First-principles data

Crystal & Space group & lab value & Functional & Computed band gap [eV] \\
\hline
CsAgCdO$_{2}$ & P2/c, No. 13 & - & HSE06 & 2.55 \\
CaBi$_{2}$Se$_{2}$S$_{2}$ & R-3m, No. 166 & - & HSE06+D3 & 1.30 \\
CrFe$_{2}$Ni & P4/mmm, No. 123 & - & r2SCAN & 0.00 \\
RbSc$_{2}$F$_{7}$ & Cmmm, No. 65 & - & HSE06 & 8.29 \\
Lu(CN$_{2}$)F & Pmmm, No. 47 & - & an optimally tuned hybrid with spin-orbit coupling & 6.06 \\
H2POI3 & Cm & - & HSE06 & 2.57 \\
BaCoN & P4/mmm, No. 123 & - & HSE06 & 0.52 \\
CsBa$_{2}$Br$_{4}$Cl & I4/mcm, No. 140 & - & HSE06 & 5.45 \\
Ti$_{3}$Ru$_{3}$SiP$_{2}$ & P-62m, No. 189 & - & PBE & 0.00 \\
LuGeCl$_{7}$ & P-3, No. 147 & - & HSEsol & 6.02 \\
alpha-BiBr & - & band gap 0.26 eV (4.2 K, scanning tunnelling spectroscopy away from step edges) & r2SCAN+D4 & 0.82 \\
Li5ZnSnSb & R3m & - & HSE06 with spin-orbit coupling & 0.10 \\